DFT results

* ordered Mg0.4Cd0.6S0.6Te0.4 (R3m): PET-OMAD-S (machine-learned potential) enthalpy of formation -0.73 eV atom⁻¹
* Cu1 Pd1 (Pnma): PET-OMat-S (machine-learned potential) enthalpy of formation -0.11 eV atom⁻¹ [lab value: Cu1 Pd1 (Pm-3m): formation enthalpy = -25.3 kJ/mol, or -0.131 eV/atom]
* Sc1 Sn6 Y1 (P4/mmm): DFT-r2SCAN enthalpy of formation -0.31 eV atom⁻¹
* Ge1 Pb5 Sn6 (P3m1): PET-OMat-S (machine-learned potential) enthalpy of formation 0.16 eV atom⁻¹
* Ag1 Co2 Ge4 (R-3m): LAK (remark: doubtful: it includes the strain energy of another functional's geometry) enthalpy of formation 0.21 eV atom⁻¹
* Pd5 Re1 Si1 (P4/mmm): DFT-PBEsol enthalpy of formation -0.15 eV atom⁻¹
* Pd3 Sc1 Zn2 (P4/mmm): DFT-PBEsol enthalpy of formation -0.68 eV atom⁻¹
* Hg4 Mg2 Se1 Te5 (Cm): WC (remark: doubtful: it includes the strain energy of another functional's geometry) enthalpy of formation -0.41 eV atom⁻¹
* Cr3 N1 Pt1 (P-4m2): MACE-MPA-0 (machine-learned potential) (remark: doubtful) enthalpy of formation -0.38 eV atom⁻¹
* Mn1 Ni12 Pd3 (P4/mmm): PET-OMat-S (machine-learned potential) enthalpy of formation -0.01 eV atom⁻¹
* Ga1 Ir1 Li1 Ni1 (F-43m): DFT-HSE06 enthalpy of formation -0.45 eV atom⁻¹
* C6H2F4 (P21/c): mBEEF (remark: doubtful: it includes the strain energy of another functional's geometry) enthalpy of formation -0.73 eV atom⁻¹
* RbNa2Bi (Fm-3m): DFT-PBEsol enthalpy of formation -0.38 eV atom⁻¹
* ordered BaPdSe0.5S1.5 (P-1): MACE-MPA-0+D3(BJ) (machine-learned potential) enthalpy of formation -1.27 eV atom⁻¹
* In1 Mg1 Rb1 Te2 (Cmme): PET-MAD-S 1.6 (machine-learned potential) enthalpy of formation -0.78 eV atom⁻¹
* Al2 Co1 O8 Se1 (Cmmm): MS1 (remark: doubtful: it includes the strain energy of another functional's geometry) enthalpy of formation -1.80 eV atom⁻¹
* Ir5Pd (P-3m1): MACE-MPA-0 (machine-learned potential) enthalpy of formation 0.03 eV atom⁻¹
* ordered As2Te1.5S1.5 (Cm): HSE06+D3(BJ) (remark: doubtful: it includes the strain energy of another functional's geometry) enthalpy of formation -0.04 eV atom⁻¹
* ordered HfNiSi0.5Ge1.5 (Amm2): PET-OMat-S (machine-learned potential) enthalpy of formation -0.42 eV atom⁻¹
* Pd3Ni2GeSi4 (Amm2): SevenNet-0 (machine-learned potential) (remark: doubtful: it relaxed to a cell whose proportions differ from the given one's by over 8%) enthalpy of formation -0.41 eV atom⁻¹
* Hf2TiNiSi4 (Pmm2): DFT (LDA) (remark: doubtful: it includes the strain energy of another functional's geometry) enthalpy of formation -0.52 eV atom⁻¹
* Ag6 Mg5 Pb1 (Immm): MS0 (remark: doubtful: it includes the strain energy of another functional's geometry) enthalpy of formation -0.25 eV atom⁻¹
* Fe1 Mn2 O6 Ti1 (R3): DFT (LDA) (remark: doubtful: it includes the strain energy of another functional's geometry) enthalpy of formation -2.35 eV atom⁻¹
* Co6Rh (C2/m): DFT-r2SCAN enthalpy of formation 0.00 eV atom⁻¹